{"formula": "anatase TiO2", "sg": "I41/amd", "case": "at 6 GPa", "xc": "PBEsol", "volume per atom [A^3/atom]": 11.0, "measured": "TiO2 (I41/amd) at ambient pressure: volume 12.01 Å³/atom (diffraction)"}
{"formula": "h-boron nitride", "case": "under biaxial strain of -4.5% in the (0001) plane, other dimensions fixed", "xc": "HSE06@PBE", "theoretical Eg^dir [eV]": 5.293, "measured": "BN (hexagonal (h-BN), P63/mmc): smallest direct gap 6.4 eV (film, 300 K, photocurrent spectroscopy)"}
{"formula": "orthorhombic ZnNaHBr₂", "sg": "Pmmm, No. 47", "case": "5 GPa", "xc": "vdW-DF", "volume per atom [A^3/atom]": 19.0}
{"formula": "orthorhombic ZnPbSSe", "sg": "Pmm2, No. 25", "xc": "PBE", "E_f [eV per atom]": -0.47}
{"formula": "hexagonal MgS (magnesium sulphide)", "sg": "P6₃mc, No. 186", "xc": "r2SCAN", "theoretical band gap [eV]": 4.16}
{"formula": "α-tin(II) selenide", "sg": "Pnma, No. 62", "case": "biaxially strained by +2.4% in the (100) plane", "xc": "PBEsol", "harmonic mean of the directional hole effective masses [m0]": 0.309, "measured": "unstrained SnSe (orthorhombic, distorted NaCl, Pnma): hole mass 0.15 m_e"}
{"formula": "Ti5V2C2N5", "sg": "R3m", "case": "+1.5% biaxial strain in the (0001) plane", "xc": "PBE", "N(E) within ~0.4 eV of EF [states/eV per atom]": 0.471, "strain energy [meV atom⁻¹]": 7.013, "avg. in-plane stress (+ = tension) [GPa]": 7.964}
{"formula": "monoclinic ordered PdGe₀.₅Si₀.₅", "sg": "P2₁/m, No. 11", "case": "+2.25% [010] uniaxial strain, lateral dimensions fixed", "xc": "LAK", "N(E) within ~0.2 eV of EF [states/eV per atom]": 0.258}
{"formula": "gamma-indium(II) selenide", "xc": "PBE+D3(BJ)", "bulk modulus B0 [GPa]": 27, "measured": "bulk modulus 24 GPa (3-layer polytype, single crystal, single-crystal X-ray diffraction under pressure)"}
{"formula": "tetragonal SnTiSr₂O₆", "sg": "I4/m, No. 87", "case": "biaxially strained by -1.2% in the (001) plane", "xc": "PBE", "length of lattice vector a [angstrom]": 5.582, "lattice parameter c [angstrom]": 8.178, "theoretical density [g/cm3]": 5.706, "mean NN distance [angstrom]": 2.106, "distance from tin to the closest atom in its first coordination shell [angstrom]": 2.052, "maximum distance from Sn to its first-shell neighbors [angstrom]": 2.088}
{"formula": "hcp iridium", "xc": "PBEsol", "theoretical density [g/cm3]": 22.56, "mean NN distance [angstrom]": 2.708, "length of lattice vector a [angstrom]": 2.721, "lattice parameter c [angstrom]": 4.411, "closest interatomic contact involving iridium [angstrom]": 2.708, "measured": "Ir (cubic, Fm-3m): density 22.5 g/cm³"}
{"formula": "cubic BiFeNb", "sg": "F4̄3m, No. 216", "case": "using the NbFeSb cell parameters", "xc": "PBEsol", "maximum spin magnetic moment on a single atom [μ_B]": 0.000, "isotropic Poisson ratio (VRH)": 0.342, "isotropic aggregate VP [km s⁻¹]": 5.206, "S-wave velocity of the polycrystalline material [km s⁻¹]": 2.552, "ΘD (elastic) [K]": 331.9}
{"formula": "tetragonal Ba₂Sb", "sg": "I4/mmm, No. 139", "xc": "r2SCAN", "N(E) within ~0.2 eV of EF [states/eV per atom]": 0.509}
{"formula": "B2 GaNi", "xc": "LDA", "N(E) within ~0.2 eV of EF [states/eV per atom]": 0.406, "mean magnitude of the group velocity on the Fermi surface [10⁵ m/s]": 7.289}
{"formula": "TiNbCo4Al2", "sg": "P4/mmm", "xc": "PBE", "N(E) within ~0.2 eV of EF [states/eV per atom]": 0.442, "spin polarisation in the vicinity of the Fermi level [%]": 93.74, "maximum spin magnetic moment on a single atom [μ_B]": 0.830}
{"formula": "tetragonal SnZnO₂", "sg": "P4mm, No. 99", "xc": "PBE+D3", "remark": "doubtful", "electron band mass [m0]": 0.32}
{"formula": "orthorhombic NbTi₂HfSi₈", "sg": "Amm2, No. 38", "xc": "PBEsol", "maximum distance from Hf to its first-shell neighbors [angstrom]": 2.887}
{"formula": "L11 PtCu", "xc": "r2SCAN", "theoretical density [g/cm3]": 15.73, "mean NN distance [angstrom]": 2.649, "length of lattice vector a [angstrom]": 2.717, "lattice parameter c [angstrom]": 12.81, "mean Cu-site bond distance (CN = 12) [angstrom]": 2.683, "measured": "a = 2.7, c = 12.9 Å (L1_1 (rhombohedral, ordered)); PtCu (hongshiite, R-3m): density 15.63 g/cm³"}
{"formula": "hexagonal ordered Mn₂Ga₀.₅Al₀.₅C", "sg": "P6̄m2, No. 187", "xc": "MACE-MPA-0 (machine-learned potential)", "remark": "without LO-TO splitting", "highest optical phonon frequency at Γ [cm⁻¹]": 488}
{"formula": "V9CoB6", "sg": "I4/m", "xc": "PBE", "length of lattice vector a [angstrom]": 5.539, "lattice parameter c [angstrom]": 10.51}
{"formula": "monoclinic Zr₂LaNaO₆", "sg": "Cm, No. 8", "xc": "PBEsol", "length of lattice vector a [angstrom]": 5.831, "b-axis lattice constant [angstrom]": 5.746, "lattice parameter c [angstrom]": 8.273, "theoretical density [g/cm3]": 5.276, "mean NN distance [angstrom]": 2.121, "interaxial angle β in the conventional cell [degrees]": 90.04}
{"formula": "V5Fe4Zn3O16", "sg": "P-4m2", "xc": "PBE+U", "volume per atom [A^3/atom]": 11.3}
{"formula": "CdSc₂S₄ thiospinel", "xc": "LDA", "electron band mass [m0]": 0.23}
{"formula": "PbSiAs₂", "case": "sheet", "xc": "PBE", "remark": "doubtful", "electron affinity [eV]": 3.62}
{"formula": "MoS₂ (molybdenum(IV) sulfide)", "case": "sheet, -0.8% in-plane biaxial strain", "xc": "PET-OMAD-S (machine-learned potential)", "frequency of the lowest Γ-point optical mode (negative values denote imaginary frequencies) [cm⁻¹]": 270.0}
{"formula": "monoclinic ordered Ge₀.₇₅Si₀.₂₅O₂", "sg": "C2/m, No. 12", "case": "-2.4% strain applied along the [100] axis", "xc": "HSE06", "theoretical Eg^dir [eV]": 4.431}
{"formula": "tetragonal Ti₂PbEuO₆", "sg": "I4̄2m, No. 121", "case": "using the BaEuTi₂O₆ cell parameters", "xc": "LDA", "net magnetization [Bohr magnetons per atom]": 0.68}
{"formula": "monoclinic ordered CsSn₂Cl₂.₅Br₂.₅", "sg": "Cm, No. 8", "xc": "PBEsol", "remark": "doubtful: it includes the strain energy of another functional's geometry", "E_f [eV per atom]": -1.25}
{"formula": "Cr₂F₃Cl₃", "case": "sheet, ΔL/L0 = +2.4% along the in-plane direction orthogonal to a shortest lattice vector, other dimensions clamped", "xc": "PBEsol", "theoretical band gap [eV]": 1.38}
{"formula": "tetragonal platinum monosulfide", "case": "strained +5.4% in shear between [110] and [001]", "xc": "HSE06@PBE", "theoretical band gap [eV]": 1.55, "measured": "unstrained PtS (P42/mmc): band gap 0.64 eV (thermal gap)"}
{"formula": "Ba2ZrSnO6", "sg": "P4/mmm", "xc": "PBE", "volume per atom [A^3/atom]": 14.8}
{"formula": "MgZnSn2O6", "sg": "R3", "case": "+3% biaxial strain in the (11-20) plane, other dimensions held", "xc": "PBE", "strain energy [meV atom⁻¹]": 17.97, "avg. in-plane stress (+ = tension) [GPa]": 7.752}